Simulation summary

## Zn$_4$SnGeSi$_2$N$_8$ (P1), -2% [100] uniaxial strain
PBE results
maximum distance from Sn to its first-shell neighbors: 2.067 Å
strain averaged over the two transverse directions: 0.451 %

## potassium lanthanum chromium oxide (KLaCrO$_4$) (Cmmm), spin-paired calculation
PBE results
volume: 13 Å³/atom

## zinc blende CdTe (F$\bar{4}$3m), under uniaxial strain of -4.5% in the [111] direction, other dimensions fixed
Stillinger-Weber (force field) results
ΔE vs. the undeformed cell: 11.63 meV per atom
uniaxial stress (tension positive): -2.443 GPa

## ordered Hf$_{0.25}$Ti$_{0.75}$Si (Pmmm), +4.5% biaxial strain parallel to (010), zero out-of-plane strain
PBE results
remark: doubtful: the k-mesh, or the interpolation on it, may be too coarse
DOS near E$_F$ (about ±0.2 eV): 0.580 states/eV per atom

## Nb2CN (Imma)
PET-OMat-S (machine-learned potential) results
volume: 11 Å³/atom

## ordered Ge$_{0.5}$Si$_{2.5}$N$_4$ (Pm), -1.6% (010) biaxial strain
GFN1-xTB (tight binding) results
volume: 11 Å³/atom

## Hf$_2$Si$_3$C$_5$ (R3m)
MACE-MPA-0 (machine-learned potential) results
second-order elastic constant C$_{11}$: 190.0 GPa
second-order elastic constant C$_{12}$: 77.92 GPa
second-order elastic constant C$_{13}$: 66.60 GPa
second-order elastic constant C$_{33}$: 233.2 GPa
second-order elastic constant C$_{44}$: -26.95 GPa

## bismuth telluride (Bi$_2$Te$_3$), atomically thin sheet, -1% in-plane biaxial strain
PBEsol results
average distance from each atom to its closest neighbor: 3.068 Å
vertical height h between the lowest and highest atoms: 7.586 Å
shortest bond length from Bi to its first coordination sphere: 3.030 Å
maximum distance from Bi to its first-shell neighbors: 3.217 Å

## intermetallic OsFe$_5$Pt$_2$ (Cmmm)
WC results
magnetization M: 1.5 Bohr magnetons per atom

## niobium tungsten rhenium sulfide (NbWReS$_6$), atomically thin sheet, +2.4% in-plane biaxial strain
HSE06@PBE results
calculated smallest valence-to-conduction band gap at the same k-point: 1.697 eV

## beta-SnSe, -1% (010) biaxial strain
rev-vdW-DF2 results
lowest optical phonon frequency at Γ (imaginary shown as negative): -32.18 cm-1

## ordered Hf$_{0.5}$Ti$_{0.5}$O$_2$ (Pmc2$_1$), -1.5% (100) biaxial strain
r2SCAN results
maximum distance from Hf to its first-shell neighbors: 2.118 Å
ε$_⊥$ (normal to the (100) plane): 0.407 %

## YGaAl2N4 (P3m1), -3% uniaxial strain along [0001]
PBE results
volume: 13 Å³/atom

## ordered Ge$_{0.25}$Si$_{0.75}$ (P3m1)
r2SCAN results
calculated VBM–CBM gap: 0.6 eV

## Sr2SO5 (C2/m)
SCAN results
heat of formation: -2.6 eV per atom

## trigonal ordered GaTe₀.₂₅Se₀.₂₅S₀.₅ (P3m1, no. 156)
SevenNet-0+D3(BJ) (machine-learned potential) results
compression modulus: 21 GPa

## lithium gold sulfide (LiAuS$_2$) (Pnnm)
MACE-MPA-0 (machine-learned potential) results
volume: 20 Å³/atom

## CaMg2Bi2 (P-3m1)
RPBE results
lowest optical phonon frequency at Γ (imaginary shown as negative): 57.35 cm-1

## inverse perovskite Ba$_3$PbO (Pm$\bar{3}$m)
LDA results
volume: 31 Å³/atom
expt.: volume 32.54 Å³/atom (diffraction)

## Fe2O3 (R-3c), +2% uniaxial strain along [11-20], other dimensions held
PBE results
average distance from each atom to its closest neighbor: 1.907 Å
shortest bond length from O to its first coordination sphere: 1.903 Å
maximum distance from O to its first-shell neighbors: 1.979 Å

## intermetallic FeCoPtNi (Pmmm)
LDA results
remark: doubtful: it includes the strain energy of another functional's geometry
heat of formation: -0.1 eV per atom

## fluorite TiO$_2$
r2SCAN results
calculated density: 4.816 g/cm3
average distance from each atom to its closest neighbor: 2.076 Å
unit cell dimension a: 4.794 Å
mean distance between the titanium site and the 8 closest atoms: 2.076 Å
expt.: TiO2 (tetragonal): density 4.24 g/cm³ (X-ray)

## rubidium gallium copper nitride (RbGaCuN$_2$) (P$\bar{4}$m2)
PBE results
DOS near E$_F$ (about ±0.2 eV): 0.780 states/eV per atom

## magnesium indium aluminum oxide (MgInAlO$_4$) (R3m)
MACE-MPA-0 (machine-learned potential) results
Hill-averaged shear modulus G$_H$: 66.61 GPa
Hill-averaged Young's modulus: 174.6 GPa
second-order elastic constant C$_{11}$: 236.1 GPa
second-order elastic constant C$_{12}$: 119.4 GPa
second-order elastic constant C$_{13}$: 104.1 GPa
second-order elastic constant C$_{33}$: 257.4 GPa